HSE06 run on rhombohedral Cd3 Hg1 S2 Se2 (R3m) finished: volume = 27.3 Å³ per atom
MS-B86bl run on tetragonal Ni1 Si1 Sr1 (P4/nmm) finished: volume = 23.9 Å³ per atom
HSE06 run on BaSrNb2O6 (Fm-3m), at 5 GPa finished: volume = 13.0 Å³ per atom
vdW-DF3-opt2 run on monoclinic Cd2 Hg1 S3 Se1 Zn1 (Pm) finished: volume = 24.9 Å³ per atom
PBEsol run on rhombohedral Al1 H1 S2 (R3m) finished: volume = 16.3 Å³ per atom
r2SCAN+SOC run on hexagonal B1 Na1 Pt3 (P6/mmm) finished: volume = 14.7 Å³ per atom [measured: volume = 14.67 Å³/atom (diffraction)]
HSE06 run on rhombohedral Al2 In2 P3 Sb1 (R3m), +1% isotropic strain within the (11-20) plane finished: volume = 25.5 Å³ per atom
PBEsol run on orthorhombic Al1 Ba4 Ga3 O10 (Fmm2) finished: volume = 14.7 Å³ per atom
LDA run on trigonal Na2 S1 Sn1 Te2 (P3m1) finished: volume = 25.9 Å³ per atom
PBEsol run on CuAlS2 (P42/m) finished: volume = 22.5 Å³ per atom [measured: CuAlS2 (I-42d): volume = 18.57 Å³/atom (diffraction)]
revM06 run on orthorhombic chromium disilicide (Fddd) finished: volume = 11.4 Å³ per atom [measured: CrSi2 (P6422): volume = 12.02 Å³/atom (diffraction)]
r2SCAN+SOC run on A15 niobium-germanium, under uniaxial strain of -0.75% in the [110] direction finished: volume = 17.0 Å³ per atom [measured: unstrained Nb3Ge (Pm-3n): volume = 17.25 Å³/atom (diffraction)]